Relaxed structures from a DFT study of Ni on Zr's site in ZrO2 (P42/nmc)

They can include metastable forms and reference structures, such as a clean host or a free molecule. Learned potentials proposed many of the starting structures, and made any amorphous part.

A periodic cell (NiO40Zr19, charge +1, atomic moments summing to 2.8 μB), relaxed in r2SCAN with forces of up to 0.16 eV/Å left:
60
Lattice="3.6008 7.2017 -5.2272 3.6008 7.2017 5.2272 7.2017 -3.6008 -5.2272" pbc="T T T"
O 10.08 2.895 -8.036
O 9.995 6.09 -8.046
O 8.117 4.445 -7.593
Zr 6.359 4.436 -6.609
Zr 9.882 4.534 -6.373
O 9.817 2.636 -5.472
O 6.205 6.15 -5.491
O 13.557 9.94 -5.452
O 6.336 2.748 -5.45
O 9.845 6.413 -5.427
O 8.029 0.91 -5.042
O 8.199 4.532 -4.991
O 7.957 8.098 -4.95
O 11.804 8.144 -5.012
O 4.704 8.041 -4.584
Zr 4.477 6.068 -4.072
Zr 8.158 -0.855 -3.955
Zr 8.127 2.68 -3.957
Zr 8.165 9.913 -3.964
Zr 4.61 2.575 -3.876
Zr 8.102 6.325 -3.893
Zr 11.644 6.334 -3.948
Zr 11.816 9.917 -3.884
O 6.392 10.337 -3.132
O 6.225 6.246 -2.872
O 9.932 9.83 -2.86
O 9.876 2.628 -2.836
O 6.348 2.768 -2.827
O 9.891 6.387 -2.812
O 4.463 4.418 -2.454
O 8.022 0.919 -2.443
O 8.103 4.556 -2.375
O 8.049 8.121 -2.362
O 11.805 8.135 -2.424
O 8.208 11.81 -2.387
O 4.605 0.868 -2.338
O 5.005 8.76 -1.731
Ni 6.479 7.667 -1.514
Zr 6.298 11.718 -1.472
Zr 2.734 0.825 -1.302
Zr 6.366 0.943 -1.282
Zr 2.727 4.532 -1.312
Zr 6.264 4.499 -1.311
Zr 9.84 4.498 -1.302
Zr 9.921 8.091 -1.288
O 5.593 9.666 -0.757
O 2.645 2.704 -0.457
O 6.24 6.357 -0.27
O 6.284 2.687 -0.232
O 9.995 6.234 -0.227
O 7.755 11.423 0.148
O 4.555 4.524 0.195
O 8.062 4.506 0.245
O 8.294 8.052 0.26
O 4.057 8.068 0.535
Zr 8.222 6.282 1.335
Zr 4.559 6.296 1.364
O 6.293 9.65 2.052
O 6.399 6.366 2.331
O 4.48 7.995 3.083

A periodic cell (NiO40Zr19, charge +1, atomic moments summing to 2.9 μB), relaxed in r2SCAN with forces of up to 0.34 eV/Å left:
60
Lattice="3.6008 7.2017 -5.2272 3.6008 7.2017 5.2272 7.2017 -3.6008 -5.2272" pbc="T T T"
O 9.88 2.692 -8.115
O 8.119 4.483 -7.632
Zr 6.376 4.494 -6.59
Zr 9.941 4.528 -6.575
O 10.013 2.731 -5.482
O 6.353 2.792 -5.452
O 6.172 6.229 -5.527
O 9.931 6.35 -5.454
O 13.522 10.023 -5.494
O 8.145 0.945 -4.976
O 8.181 4.531 -5.024
O 11.933 8.073 -4.995
O 8.028 8.085 -4.942
Zr 11.695 9.928 -3.957
Zr 8.165 -0.854 -3.924
Zr 8.135 2.737 -3.939
Zr 4.462 6.269 -3.949
Zr 8.12 6.286 -3.927
Zr 8.044 9.864 -3.875
Zr 4.584 2.707 -3.812
Zr 11.682 6.427 -3.778
O 9.96 2.648 -2.882
O 2.731 2.739 -2.862
O 6.324 6.166 -2.944
O 9.877 9.846 -2.857
O 6.357 -0.953 -2.85
O 6.345 2.805 -2.844
O 9.848 6.399 -2.818
O 6.302 10.113 -2.81
O 8.061 0.991 -2.383
O 4.512 4.534 -2.35
O 8.182 4.485 -2.376
O 4.57 7.965 -2.396
O 8.19 11.803 -2.387
O 4.551 0.932 -2.309
O 7.967 8.127 -2.317
O 11.685 8.102 -2.349
Ni 6.251 7.754 -1.573
Zr 6.311 11.88 -1.421
Zr 2.685 0.898 -1.284
Zr 6.335 0.889 -1.288
Zr 2.699 4.529 -1.324
Zr 6.35 4.488 -1.317
Zr 9.936 4.597 -1.291
Zr 9.798 8.173 -1.273
O 6.247 6.362 -0.333
O 6.404 2.641 -0.238
O 2.721 2.73 -0.238
O 9.932 6.343 -0.229
O 5.573 8.984 -0.13
O 8.042 4.569 0.247
O 7.746 11.522 0.216
O 0.963 0.935 0.282
O 4.609 4.447 0.255
O 4.396 8.152 0.266
O 8.275 8.179 0.324
Zr 4.597 6.197 1.286
Zr 8.176 6.376 1.29
O 6.368 6.397 2.309
O 4.5 8.182 2.879

A periodic cell (NiO40Zr19, charge +1, atomic moments summing to 2.9 μB), relaxed in r2SCAN with forces of up to 0.48 eV/Å left:
60
Lattice="3.6008 7.2017 -5.2272 3.6008 7.2017 5.2272 7.2017 -3.6008 -5.2272" pbc="T T T"
O 9.894 2.759 -8.048
O 8.053 4.483 -7.623
Zr 9.877 4.546 -6.474
Zr 6.293 4.566 -6.536
O 6.289 2.751 -5.556
O 9.846 2.691 -5.484
O 6.076 6.385 -5.517
O 9.914 6.409 -5.474
O 13.715 10.011 -5.45
O 8.015 1.018 -5.059
O 4.396 4.367 -5.064
O 8.117 4.607 -5.038
O 8.018 8.146 -5.048
O 11.893 8.124 -5.018
Zr 4.507 2.571 -4.02
Zr 8.082 2.81 -3.955
Zr 11.691 6.313 -3.952
Zr 8.105 -0.626 -3.885
Zr 4.461 6.014 -3.874
Zr 8.048 6.394 -3.919
Zr 8.097 9.915 -3.935
Zr 11.714 9.903 -3.921
O 4.778 8.093 -3.666
O 2.713 2.568 -2.968
O 6.301 5.973 -2.97
O 6.344 10.26 -2.974
O 9.886 2.649 -2.879
O 6.271 2.765 -2.93
O 9.84 6.373 -2.872
O 9.888 9.765 -2.915
O 6.335 -1.021 -2.83
O 4.586 0.885 -2.443
O 8.042 0.948 -2.409
O 4.397 4.447 -2.396
O 8.112 4.439 -2.41
O 7.954 8.095 -2.389
O 11.725 8.052 -2.422
O 8.197 11.783 -2.407
O 4.749 8.09 -2.172
Zr 2.786 0.92 -1.443
Zr 6.259 4.537 -1.359
Zr 9.836 4.466 -1.381
Zr 6.35 11.661 -1.361
Zr 6.308 0.951 -1.316
Zr 2.63 4.517 -1.295
Zr 9.893 8.075 -1.346
Ni 6.499 8.047 -1.178
O 2.466 2.652 -0.31
O 6.329 2.69 -0.276
O 6.263 6.374 -0.311
O 6.317 9.724 -0.345
O 10.137 6.163 -0.241
O 4.494 4.489 0.197
O 8.075 4.49 0.193
O 8.293 7.978 0.189
O 4.242 8.107 0.345
Zr 8.153 6.218 1.3
Zr 4.496 6.295 1.289
O 6.351 6.38 2.292
O 4.484 8.092 2.998

A periodic cell (NiO40Zr19, charge +1, atomic moments summing to 1 μB), relaxed in r2SCAN with forces of up to 0.30 eV/Å left:
60
Lattice="3.6008 7.2017 -5.2272 3.6008 7.2017 5.2272 7.2017 -3.6008 -5.2272" pbc="T T T"
O 9.906 2.802 -8.01
O 8.058 4.519 -7.6
Zr 9.893 4.546 -6.452
Zr 6.299 4.569 -6.513
O 6.228 2.721 -5.552
O 9.869 2.698 -5.456
O 6.092 6.413 -5.53
O 9.942 6.407 -5.45
O 13.726 10.053 -5.416
O 8.008 1.035 -5.057
O 4.441 4.429 -5.071
O 8.014 8.15 -5.095
O 8.122 4.6 -5.022
O 11.927 8.126 -5.001
Zr 4.49 2.623 -4.052
Zr 8.121 -0.618 -3.889
Zr 8.095 2.806 -3.927
Zr 4.461 6.044 -3.855
Zr 11.64 6.323 -3.921
Zr 8.001 6.43 -3.91
Zr 8.125 9.869 -3.901
Zr 11.742 9.896 -3.922
O 4.939 8.107 -3.532
O 6.36 10.369 -3.063
O 2.698 2.514 -3.044
O 6.297 5.872 -3.013
O 9.911 2.664 -2.883
O 6.258 2.759 -2.939
O 9.813 6.358 -2.859
O 9.919 9.769 -2.895
O 6.371 -1.067 -2.815
O 4.621 0.861 -2.493
O 8.039 0.957 -2.405
O 4.342 4.407 -2.429
O 8.112 4.392 -2.381
O 11.713 8.037 -2.413
O 7.941 8.106 -2.428
O 8.237 11.79 -2.426
O 4.837 8.112 -2.071
Zr 2.794 0.915 -1.502
Zr 6.233 4.476 -1.384
Zr 9.82 4.489 -1.366
Zr 9.837 8.092 -1.383
Zr 6.375 11.697 -1.391
Zr 6.301 0.938 -1.328
Zr 2.613 4.508 -1.259
Ni 6.47 8.044 -0.936
O 6.438 9.841 -0.484
O 2.375 2.621 -0.368
O 6.209 6.263 -0.391
O 6.337 2.653 -0.255
O 10.034 6.218 -0.199
O 8.05 7.968 0.13
O 4.46 4.433 0.171
O 8.068 4.466 0.216
O 4.36 8.113 0.328
Zr 4.511 6.247 1.25
Zr 8.183 6.186 1.315
O 6.346 6.405 2.255
O 4.46 8.125 3.009

A periodic cell (NiO40Zr19, charge +1, atomic moments summing to 4.6 μB), relaxed in r2SCAN with forces of up to 0.30 eV/Å left:
60
Lattice="3.6008 7.2017 -5.2272 3.6008 7.2017 5.2272 7.2017 -3.6008 -5.2272" pbc="T T T"
O 9.957 2.835 -8.076
O 8.057 4.448 -7.616
Zr 6.305 4.476 -6.575
Zr 9.85 4.505 -6.458
O 9.887 2.649 -5.474
O 6.321 2.759 -5.487
O 6.285 6.248 -5.547
O 9.855 6.37 -5.454
O 13.495 9.934 -5.472
O 8.015 0.931 -5.013
O 4.346 4.407 -5.041
O 8.192 4.517 -5.002
O 11.854 8.037 -4.995
O 8.015 8.133 -4.939
O 4.661 8.07 -4.678
Zr 4.471 6.14 -3.968
Zr 8.094 9.952 -3.955
Zr 8.122 -0.814 -3.933
Zr 4.494 2.638 -3.918
Zr 8.085 2.716 -3.926
Zr 8.043 6.328 -3.935
Zr 11.617 6.316 -3.881
Zr 11.706 9.896 -3.933
O 2.663 2.573 -2.969
O 6.254 6.035 -2.979
O 6.326 10.219 -3.002
O 9.898 2.628 -2.871
O 6.284 2.786 -2.865
O 9.859 9.787 -2.878
O 6.36 -1.076 -2.82
O 9.836 6.433 -2.841
O 8.029 0.93 -2.388
O 4.414 4.439 -2.399
O 8.138 4.477 -2.385
O 11.73 8.139 -2.397
O 8.169 11.773 -2.397
O 4.546 0.883 -2.319
O 7.909 8.089 -2.29
O 4.812 8.171 -2.125
Zr 6.277 4.52 -1.374
Zr 6.307 11.678 -1.395
Zr 2.711 0.9 -1.308
Zr 6.312 0.917 -1.282
Zr 2.665 4.528 -1.337
Zr 9.835 4.482 -1.292
Zr 9.858 8.098 -1.274
Ni 6.402 8.075 -1.223
O 6.307 6.482 -0.359
O 6.403 9.69 -0.395
O 2.691 2.75 -0.331
O 6.37 2.665 -0.248
O 10.005 6.225 -0.242
O 8.009 4.542 0.232
O 4.66 4.552 0.209
O 4.274 8.129 0.307
O 8.38 8.053 0.338
Zr 4.503 6.314 1.319
Zr 8.175 6.281 1.341
O 6.333 6.396 2.277
O 4.448 8.097 2.98

A periodic cell (NiO96Zr47, charge +1, atomic moments summing to 2.8 μB), relaxed in r2SCAN:
144
Lattice="0 -7.2017 10.4544 7.2017 -10.8025 0 7.2017 10.8025 0" pbc="T T T"
O 8.122 -6.117 0.215
O 8.111 -2.656 0.245
O 4.449 0.907 0.239
O 11.79 0.905 0.245
O 8.118 7.927 0.222
O 4.647 -6.371 0.289
O 4.42 -2.636 0.264
O 11.85 -2.618 0.292
O 8.115 0.908 0.263
O 4.415 4.452 0.265
O 8.111 4.47 0.271
Zr 4.516 -4.487 1.282
Zr 11.722 -4.502 1.286
Zr 8.118 -4.385 1.338
Zr 4.468 -0.872 1.327
Zr 8.091 -0.87 1.328
Zr 4.471 2.69 1.332
Zr 8.092 2.681 1.336
Zr 8.126 -7.801 1.366
Zr 0.926 -1.192 1.374
Zr 11.729 -0.862 1.36
Zr 11.724 2.678 1.358
Zr 8.115 6.199 1.355
O 8.39 -9.898 1.557
O 9.939 -7.784 2.307
O 2.703 -4.54 2.348
O 6.325 -4.502 2.332
O 9.909 -4.457 2.34
O 2.74 -1.205 2.316
O 9.911 -0.881 2.338
O 6.26 -0.835 2.349
O 9.907 2.681 2.342
O 6.325 6.31 2.348
O 6.338 -8.146 2.402
O 13.541 -0.836 2.409
O 6.265 2.632 2.355
O 4.505 -6.315 2.878
O 8.077 -6.254 2.878
O 4.555 -2.795 2.901
O 0.873 -2.736 2.889
O 11.716 -2.679 2.887
O 8.096 -2.645 2.872
O 4.366 0.906 2.91
O 8.09 0.896 2.888
O 11.695 0.905 2.895
O 8.094 4.455 2.917
O 4.565 4.59 2.897
O 8.35 -9.898 3.034
Zr 6.275 -6.289 3.923
Zr 9.942 -6.349 3.921
Zr 6.311 -2.697 3.931
Zr 9.915 -2.697 3.938
Zr 13.481 -2.708 3.943
Zr 2.741 -2.641 3.934
Zr 6.25 0.91 3.935
Zr 9.878 0.912 3.925
Zr 6.282 -9.907 3.984
Zr 2.72 -6.277 3.96
Zr 6.303 4.517 3.959
Ni 2.904 0.896 4.115
O 9.913 -4.494 4.947
O 6.274 -11.741 4.986
O 9.931 -8.201 4.954
O 6.275 -8.059 4.974
O 2.708 -4.488 4.963
O 6.321 -4.494 4.967
O 13.512 -4.493 4.994
O 6.331 -0.909 4.957
O 9.916 -0.879 4.963
O 2.723 -0.799 4.971
O 6.315 2.722 4.971
O 9.926 2.695 4.97
O 4.576 -9.904 5.491
O 7.947 -9.905 5.489
O 4.492 -6.28 5.481
O 8.168 -6.32 5.481
O 11.667 -6.313 5.484
O 0.956 -2.683 5.498
O 4.476 -2.673 5.491
O 8.137 -2.695 5.497
O 11.68 -2.703 5.502
O 4.595 0.894 5.506
O 8.096 0.917 5.501
O 8.13 4.513 5.59
Zr 8.11 -11.68 6.519
Zr 4.537 -8.093 6.518
Zr 8.111 -8.126 6.499
Zr 11.69 -8.11 6.525
Zr 4.521 -4.48 6.52
Zr 8.123 -4.507 6.511
Zr 11.687 -4.501 6.525
Zr 8.109 -0.89 6.529
Zr 0.92 -4.461 6.575
Zr 4.504 -0.893 6.559
Zr 11.719 -0.901 6.553
Zr 8.109 2.688 6.574
O 6.322 -11.726 7.588
O 9.902 -11.742 7.579
O 2.739 -8.063 7.577
O 6.331 -8.117 7.573
O 9.894 -8.106 7.563
O 2.744 -4.525 7.581
O 6.327 -4.47 7.558
O 9.902 -4.476 7.571
O 13.481 -4.53 7.588
O 6.319 -0.867 7.579
O 9.905 -0.864 7.58
O 6.282 2.735 7.593
O 8.108 -13.563 8.109
O 4.508 -9.891 8.102
O 8.124 -9.919 8.097
O 4.575 -6.296 8.065
O 8.113 -6.28 8.1
O 11.657 -6.299 8.073
O 4.51 -2.703 8.107
O 8.116 -2.673 8.117
O 11.717 -2.699 8.114
O 4.509 0.909 8.118
O 8.114 0.956 8.111
O 0.911 -6.294 8.295
Zr 6.31 -9.874 9.127
Zr 9.91 -9.865 9.138
Zr 2.807 -6.298 9.081
Zr 6.344 -6.293 9.148
Zr 13.422 -6.296 9.091
Zr 6.309 -2.717 9.13
Zr 9.915 -2.721 9.135
Zr 6.315 -13.499 9.17
Zr 2.712 -9.909 9.16
Zr 9.883 -6.295 9.152
Zr 2.707 -2.685 9.161
Zr 6.316 0.908 9.172
O 6.567 -15.376 10.216
O 6.222 -11.648 10.172
O 10.016 -11.637 10.177
O 6.302 -8.083 10.189
O 9.938 -8.082 10.194
O 2.487 -8.032 10.195
O 2.484 -4.563 10.19
O 6.3 -4.505 10.191
O 9.943 -4.508 10.195
O 10.018 -0.95 10.178
O 6.22 -0.941 10.175
O 6.568 2.78 10.219

A periodic cell (NiO40Zr19, charge +1, net moment 3 μB), relaxed in HSE06 with forces of up to 0.37 eV/Å left:
60
Lattice="3.6008 7.2017 -5.2272 3.6008 7.2017 5.2272 7.2017 -3.6008 -5.2272" pbc="T T T"
O 9.891 2.758 -8.06
O 8.052 4.488 -7.606
Zr 9.864 4.549 -6.466
Zr 6.292 4.565 -6.534
O 6.289 2.748 -5.572
O 9.836 2.697 -5.496
O 6.079 6.384 -5.528
O 9.915 6.409 -5.485
O 13.719 10.005 -5.463
O 4.395 4.363 -5.053
O 8.013 1.026 -5.044
O 8.116 4.608 -5.025
O 8.016 8.146 -5.033
O 11.897 8.125 -5.007
Zr 4.509 2.568 -4.021
Zr 11.688 6.313 -3.955
Zr 8.104 -0.619 -3.886
Zr 8.084 2.813 -3.949
Zr 4.458 6.007 -3.878
Zr 8.047 6.396 -3.912
Zr 8.1 9.917 -3.931
Zr 11.714 9.902 -3.919
O 4.783 8.093 -3.646
O 2.712 2.557 -2.982
O 6.3 5.957 -2.982
O 6.345 10.277 -2.985
O 9.888 2.648 -2.889
O 6.271 2.767 -2.946
O 9.841 6.377 -2.879
O 9.891 9.753 -2.932
O 6.333 -1.023 -2.838
O 4.583 0.889 -2.435
O 8.043 0.933 -2.397
O 8.114 4.428 -2.396
O 4.393 4.464 -2.386
O 7.955 8.085 -2.375
O 11.727 8.051 -2.407
O 8.199 11.78 -2.396
O 4.738 8.093 -2.196
Zr 2.789 0.922 -1.447
Zr 6.262 4.545 -1.365
Zr 9.836 4.464 -1.377
Zr 6.354 11.654 -1.361
Zr 6.303 0.95 -1.32
Zr 2.627 4.522 -1.289
Zr 9.897 8.076 -1.347
Ni 6.503 8.046 -1.176
O 6.33 9.72 -0.356
O 2.462 2.655 -0.322
O 6.328 2.693 -0.295
O 10.139 6.166 -0.25
O 6.264 6.376 -0.325
O 4.495 4.49 0.206
O 8.078 4.491 0.213
O 8.304 7.979 0.2
O 4.231 8.109 0.36
Zr 8.156 6.221 1.306
Zr 4.494 6.297 1.285
O 6.348 6.386 2.282
O 4.486 8.091 3.01

A periodic cell (NiO40Zr19, charge -4), relaxed in HSE06 with forces of up to 0.11 eV/Å left:
60
Lattice="3.6008 7.2017 -5.2272 3.6008 7.2017 5.2272 7.2017 -3.6008 -5.2272" pbc="T T T"
O 9.898 2.45 -8.223
O 8.225 4.552 -7.537
Zr 6.411 4.504 -6.49
Zr 9.964 4.598 -6.422
O 9.638 2.697 -5.651
O 6.454 2.668 -5.631
O 6.321 6.323 -5.453
O 9.75 6.401 -5.456
O 13.567 9.813 -5.549
O 8.02 8.149 -4.993
O 11.59 8.112 -4.979
O 8.086 0.82 -4.91
O 4.661 4.44 -4.897
O 8.052 4.553 -4.874
Zr 8.114 2.683 -3.96
Zr 11.667 6.279 -3.991
Zr 8.175 9.898 -3.956
Zr 8.149 -0.966 -3.863
Zr 4.438 2.655 -3.892
Zr 4.547 6.253 -3.914
Zr 8.085 6.403 -3.879
Zr 11.737 9.868 -3.927
O 6.407 10.231 -3.067
O 6.279 2.649 -2.993
O 9.929 2.716 -2.973
O 9.958 10.176 -2.989
O 6.332 -0.746 -2.869
O 2.616 2.668 -2.886
O 6.31 6.095 -2.9
O 9.896 6.125 -2.883
O 4.335 7.974 -2.459
O 8.318 8.15 -2.529
O 11.592 8.07 -2.365
O 4.478 0.999 -2.316
O 8.115 1.092 -2.331
O 4.461 4.409 -2.275
O 8.08 4.369 -2.247
O 8.18 11.843 -2.247
Zr 6.321 0.958 -1.378
Zr 6.311 11.619 -1.368
Zr 2.707 0.9 -1.268
Zr 9.903 4.401 -1.345
Zr 2.609 4.498 -1.313
Zr 6.259 4.612 -1.288
Zr 9.832 8.007 -1.25
Ni 5.361 8.987 -1.329
O 2.641 2.69 -0.321
O 6.236 2.748 -0.331
O 9.921 6.2 -0.284
O 6.354 9.988 -0.152
O 6.345 6.158 -0.041
O 0.948 0.86 0.294
O 8.248 4.439 0.316
O 4.374 4.549 0.289
O 8.344 8.078 0.362
O 4.154 7.992 0.489
Zr 8.129 6.267 1.276
Zr 4.645 6.253 1.412
O 6.424 6.323 2.453
O 4.544 7.99 2.958

A periodic cell (NiO40Zr19, charge -3, net moment 1 μB), relaxed in HSE06 with forces of up to 0.11 eV/Å left:
60
Lattice="3.6008 7.2017 -5.2272 3.6008 7.2017 5.2272 7.2017 -3.6008 -5.2272" pbc="T T T"
O 9.859 2.405 -8.232
O 8.175 4.499 -7.552
Zr 6.348 4.51 -6.493
Zr 9.919 4.605 -6.477
O 6.441 2.689 -5.579
O 9.778 2.736 -5.619
O 13.585 9.838 -5.564
O 6.333 6.34 -5.481
O 9.828 6.396 -5.501
O 8.057 8.159 -4.998
O 8.156 0.872 -4.892
O 4.673 4.468 -4.903
O 8.086 4.557 -4.908
O 11.632 8.113 -4.94
Zr 8.085 -0.942 -3.948
Zr 4.451 2.682 -3.886
Zr 8.118 2.721 -3.937
Zr 4.513 6.285 -3.908
Zr 11.682 6.322 -3.893
Zr 8.064 6.398 -3.895
Zr 8.079 9.891 -3.893
Zr 11.685 9.903 -3.918
O 6.299 2.635 -2.951
O 9.945 2.771 -2.983
O 6.321 -0.798 -2.888
O 6.302 6.089 -2.929
O 9.88 6.129 -2.914
O 6.274 9.981 -2.9
O 9.904 10.062 -2.931
O 2.654 2.704 -2.831
O 4.299 7.925 -2.493
O 8.24 8.109 -2.507
O 4.473 0.947 -2.328
O 8.133 1.025 -2.293
O 4.48 4.413 -2.259
O 8.089 4.382 -2.264
O 11.588 8.027 -2.321
O 8.116 11.748 -2.277
Zr 6.313 0.988 -1.355
Zr 9.918 4.439 -1.355
Zr 2.704 0.92 -1.28
Zr 2.628 4.511 -1.301
Zr 6.284 4.603 -1.302
Zr 9.79 8.072 -1.28
Ni 5.537 8.801 -1.309
Zr 6.316 11.637 -1.29
O 2.663 2.689 -0.26
O 6.281 2.76 -0.29
O 9.965 6.256 -0.31
O 6.338 6.175 -0.084
O 6.402 10.011 -0.098
O 0.924 0.873 0.241
O 4.361 4.526 0.331
O 8.265 4.47 0.311
O 4.376 8.115 0.318
O 8.332 8.096 0.358
Zr 4.606 6.308 1.323
Zr 8.089 6.305 1.269
O 6.358 6.288 2.418
O 4.552 8.061 2.886

A periodic cell (NiO40Zr19, net moment 2 μB), relaxed in HSE06 with forces of up to 0.19 eV/Å left:
60
Lattice="3.6008 7.2017 -5.2272 3.6008 7.2017 5.2272 7.2017 -3.6008 -5.2272" pbc="T T T"
O 9.976 2.848 -8.094
O 8.104 4.504 -7.571
Zr 6.362 4.463 -6.535
Zr 10.062 4.495 -6.492
O 6.287 6.287 -5.579
O 6.208 2.682 -5.51
O 9.897 2.652 -5.493
O 9.869 6.331 -5.494
O 13.451 9.923 -5.483
O 8.05 0.911 -4.963
O 4.37 4.474 -4.983
O 8.101 4.471 -4.958
O 8.062 8.107 -4.955
O 11.77 8.084 -4.942
Zr 8.186 -0.854 -3.913
Zr 4.495 2.702 -3.944
Zr 8.129 2.694 -3.892
Zr 4.527 6.247 -3.94
Zr 8.078 6.275 -3.949
Zr 11.654 6.305 -3.904
Zr 8.12 9.909 -3.945
Zr 11.743 9.914 -3.921
O 2.685 2.584 -2.961
O 6.302 5.944 -3.047
O 6.356 10.278 -3.029
O 6.408 -1.083 -2.86
O 9.918 2.607 -2.87
O 6.295 2.795 -2.911
O 9.856 6.439 -2.872
O 9.898 9.818 -2.895
O 4.601 0.873 -2.379
O 4.416 4.425 -2.366
O 8.047 0.936 -2.335
O 8.18 4.467 -2.323
O 7.92 8.118 -2.306
O 11.732 8.132 -2.344
O 8.208 11.789 -2.337
O 4.852 8.135 -2.121
Zr 2.742 0.888 -1.375
Zr 6.284 4.525 -1.389
Zr 6.331 11.688 -1.374
Zr 6.329 0.92 -1.257
Zr 2.679 4.502 -1.293
Zr 9.837 8.097 -1.349
Zr 9.898 4.502 -1.234
Ni 6.46 8.097 -1.058
O 6.143 6.417 -0.429
O 6.256 9.781 -0.379
O 2.684 2.695 -0.333
O 6.339 2.687 -0.278
O 9.851 6.322 -0.243
O 4.59 4.497 0.243
O 7.977 8.06 0.216
O 8.014 4.535 0.284
O 0.901 0.899 0.412
O 4.224 8.107 0.424
Zr 4.511 6.273 1.3
Zr 8.203 6.258 1.359
O 6.342 6.425 2.24
O 4.464 8.126 2.991

A periodic cell (NiO40Zr19, charge +2, net moment 2 μB), relaxed in HSE06 with forces of up to 0.37 eV/Å left:
60
Lattice="3.6008 7.2017 -5.2272 3.6008 7.2017 5.2272 7.2017 -3.6008 -5.2272" pbc="T T T"
O 9.974 2.895 -8.076
O 10.002 5.998 -8.105
O 7.994 4.474 -7.622
Zr 6.23 4.506 -6.55
Zr 9.716 4.524 -6.511
O 6.26 6.298 -5.568
O 6.289 2.74 -5.514
O 9.944 6.318 -5.459
O 13.507 9.89 -5.51
O 9.93 2.724 -5.44
O 8.063 0.985 -5.073
O 4.439 4.477 -5.071
O 8.129 4.537 -5.012
O 11.834 8.058 -5.028
O 8.045 8.118 -4.946
Zr 8.085 -0.772 -4.046
Zr 4.468 6.214 -4.043
Zr 11.712 9.898 -3.964
Zr 8.057 2.737 -3.933
Zr 4.476 2.754 -3.941
Zr 7.997 6.334 -3.896
Zr 11.609 6.398 -3.857
Zr 8.043 9.916 -3.949
O 2.672 2.532 -2.993
O 6.21 6.087 -2.984
O 6.24 10.138 -3.025
O 9.847 2.584 -2.861
O 6.277 2.823 -2.901
O 9.839 6.48 -2.873
O 9.86 9.768 -2.929
O 4.573 0.806 -2.361
O 7.972 0.912 -2.43
O 4.399 4.435 -2.432
O 8.144 4.517 -2.38
O 11.775 8.125 -2.437
O 8.107 11.719 -2.432
O 7.94 8.103 -2.268
Zr 2.696 0.913 -1.393
Zr 6.268 4.517 -1.424
Zr 9.892 8.142 -1.367
Zr 6.224 11.645 -1.429
Zr 6.291 0.906 -1.259
Zr 2.704 4.586 -1.302
Zr 9.858 4.494 -1.248
O 4.774 8.069 -1.14
Ni 6.701 8.074 -0.839
O 2.688 2.751 -0.378
O 6.515 9.772 -0.368
O 6.375 2.687 -0.296
O 9.934 6.32 -0.274
O 6.546 6.38 -0.32
O 4.604 4.534 0.184
O 8.134 4.479 0.254
O 4.545 8.096 0.29
O 8.2 8.086 0.253
O 0.952 0.913 0.426
Zr 8.134 6.221 1.33
Zr 4.43 6.198 1.378
O 6.279 6.35 2.277
O 4.403 8.096 2.867

A periodic cell (NiO40Zr19, charge +1, net moment 1 μB), relaxed in HSE06 with forces of up to 0.15 eV/Å left:
60
Lattice="3.6008 7.2017 -5.2272 3.6008 7.2017 5.2272 7.2017 -3.6008 -5.2272" pbc="T T T"
O 9.892 2.799 -8.025
O 8.055 4.534 -7.581
Zr 6.294 4.565 -6.503
Zr 9.882 4.55 -6.448
O 6.214 2.707 -5.576
O 9.882 2.702 -5.466
O 6.104 6.41 -5.541
O 9.936 6.409 -5.46
O 13.733 10.048 -5.43
O 4.442 4.425 -5.063
O 8.016 8.156 -5.086
O 8.032 1.043 -5.038
O 8.121 4.592 -5.01
O 11.925 8.123 -4.991
Zr 4.49 2.618 -4.061
Zr 8.13 -0.613 -3.889
Zr 8.104 2.811 -3.919
Zr 4.454 6.041 -3.854
Zr 11.636 6.321 -3.916
Zr 8.005 6.439 -3.917
Zr 8.126 9.871 -3.909
Zr 11.739 9.892 -3.926
O 4.917 8.106 -3.511
O 2.701 2.511 -3.052
O 6.365 10.362 -3.056
O 6.257 2.76 -2.96
O 6.302 5.867 -3.037
O 9.914 2.659 -2.883
O 9.815 6.345 -2.869
O 9.921 9.768 -2.922
O 6.375 -1.062 -2.822
O 4.625 0.861 -2.48
O 8.042 0.95 -2.398
O 4.341 4.425 -2.423
O 8.11 4.38 -2.362
O 11.708 8.033 -2.394
O 7.959 8.095 -2.434
O 8.241 11.792 -2.417
O 4.813 8.099 -2.073
Zr 2.794 0.918 -1.507
Zr 6.226 4.481 -1.402
Zr 9.817 4.492 -1.359
Zr 9.832 8.083 -1.398
Zr 6.379 11.693 -1.392
Zr 6.305 0.942 -1.325
Zr 2.61 4.516 -1.254
Ni 6.462 8.042 -0.93
O 6.435 9.822 -0.491
O 2.387 2.627 -0.364
O 6.197 6.27 -0.422
O 6.342 2.663 -0.283
O 10.036 6.23 -0.21
O 8.046 7.965 0.146
O 4.457 4.434 0.18
O 8.088 4.47 0.24
O 4.34 8.116 0.365
Zr 4.506 6.247 1.245
Zr 8.193 6.189 1.327
O 6.345 6.419 2.234
O 4.462 8.133 3.043
